DFT results

crystal & symmetry & functional & result & measured \\
\hline
Li2LaGaS4 & I-42m & HSE & cell volume per atom 19.9 Å3/atom & - \\
HfGeSe & P4/nmm & r2SCAN+rVV10 & cell volume per atom 18.6 Å3/atom & volume = 18.61 Å³/atom (diffraction) \\
Tb2Cu2Te & P-6m2 & r²SCAN & cell volume per atom 23.2 Å3/atom & - \\
GaSe, doped with 10^17.8 cm⁻³ Zn, grown at 900 °C with anion share 0.9 & - & VASP (PBEsol with hybrid band edges) & log10 p (cm^-3) 15.32; supersaturation expressed as a chemical potential difference -0.185 eV & - \\
LaPd$_{5}$ & P6/mmm & r²SCAN & magnetic moment per atom 0.00 μ_B/atom & - \\
ReSiN$_{3}$ & P-3m1 & r2SCAN+rVV10 & ΔE$_{f}$ -0.59 eV per atom & - \\
Th$_{3}$Rh(001) slab & Pnma & r²SCAN & vacuum work function 3.16 eV & - \\
AlSb with Zn impurities at 10^18.85 cm⁻³, grown at 550 °C under conditions corresponding to 0 on a scale from anion-poor (0) to anion-rich (1) & - & VASP (PBEsol with hybrid band edges) & log10 p (cm^-3) 18.85; acceptor level E$_{A}$ 0.0335 eV; log10 of the compensating charge density in cm⁻³ 16.1; supersaturation expressed as a chemical potential difference 0.00909 eV & - \\
ThNi$_{2}$H$_{2}$ & P6/mmm & r2SCAN+rVV10 & cell volume per atom 11.2 Å3/atom & volume = 10.25 Å³/atom (diffraction) \\
HgSeSO$_{7}$ & Pc & HSE06+D3 & magnetic moment per atom 0.00 μ_B/atom & - \\
NpAu$_{2}$Cd$_{2}$ & C2/m & r²SCAN & magnetic moment per atom 0.00 μ_B/atom & - \\
Cd$_{2}$GeS$_{4}$(101) slab & I-42m & r2SCAN+rVV10 & ionization potential (semilocal DFT) 6.76 eV; semilocal electron affinity χ = E$_{vac}$ − E$_{C}$ 4.23 eV & - \\